{"compound": "C₃NTi₄", "space_group": "R3̄m", "method": "r2SCAN, for the best-conducting or the mean polarisation", "remark": "above a zero of ε1 at 1.27 eV that is too damped to count", "lowest plasmon energy for the most conductive or the average polarisation [eV]": 12.19}
{"compound": "ReO3-type scandium fluoride", "method": "HSE06", "birefringence at 193 nm from the HSE06 band structure": 0.000, "real part of the complex refractive index at 193 nm from HSE06 bands": 1.50}
{"compound": "F₅ThTl", "space_group": "P2₁/c", "method": "r2SCAN+rVV10", "K_0 [GPa]": 54}
{"compound": "(001)-oriented Al₄RhSr surface", "space_group": "Pmma", "method": "r2SCAN+rVV10", "work function [eV]": 2.67}
{"compound": "olivine-type Mg2SiS4", "space_group": "Pnma", "method": "r2SCAN+rVV10", "maximum directional lattice thermal conductivity at room temperature from the Boltzmann transport equation with r2SCAN [W/m-K]": 7.27}
{"compound": "magnesium hafnate", "space_group": "R3̄", "method": "PBE0", "calculated bandgap energy [eV]": 7.53}
{"compound": "As₂Pa", "space_group": "P4/nmm", "method": "r2SCAN+rVV10", "E_form [eV per atom]": -1.07}
{"compound": "CrNi₂Se₄", "space_group": "Imma", "method": "r2SCAN, with independent particles", "imaginary refractive index k of the film at 365 nm": 1.86, "n_film(365 nm)": 2.20}
{"compound": "Ca5Ag2Bi", "space_group": "I4/mcm", "method": "r2SCAN", "E_form [eV per atom]": -0.49}
{"compound": "CaAgSb", "space_group": "Pnma", "method": "r2SCAN", "absorption length at 30.4 nm (TDDFT) [nm]": 16.7, "absorption length at 58.4 nm (TDDFT) [nm]": 33.8, "R(30.4 nm) from TDDFT [%]": 0.75, "R(58.4 nm) from TDDFT [%]": 0.80}
{"compound": "Se₅Zr", "space_group": "Cmcm", "method": "r2SCAN+D4", "integrated solar absorptance A_sol of an optically flat surface [%]": 58, "localised surface plasmon Q factor (−ε_1/ε_2) for 633 nm light": 0.00, "reflectivity R(λ = 633 nm) [%]": 45, "absolute reflectance anisotropy between polarizations at 633 nm [points]": 33}
{"compound": "Cd₄MnTe₅", "space_group": "I4̄", "method": "Boltzmann equation in r2SCAN", "mean phonon Γ/ω (r2SCAN, 300 K) [%]": 2.1}
{"compound": "Mg5SeS4", "space_group": "I4/mmm", "method": "HSE06", "calculated smallest direct band-gap energy E_g,dir [eV]": 3.67, "calculated band gap with SOC [eV]": 3.44, "density ρ [g/cm³]": 3.01, "energy above the convex hull of competing phases [meV per atom]": 14}
{"compound": "Sr2Bi4Ti5O18", "space_group": "P1", "system": "(001) surface", "method": "r2SCAN", "remark": "may be polar", "γ_surf [J/m2]": 0.89}
{"compound": "calcite-type iron borate", "method": "r2SCAN+rVV10", "K_0 [GPa]": 199, "experiment": "bulk modulus 188 GPa (synchrotron powder XRD in a diamond anvil cell at room temperature)"}
{"compound": "ThCr2Si2-type Ir₂Si₂Y", "method": "r2SCAN", "mean atomic volume [Å³/atom]": 16.4, "experiment": "Ir2Si2Y (P4/nmm): volume 16.12 Å³/atom (293 K, diffraction)"}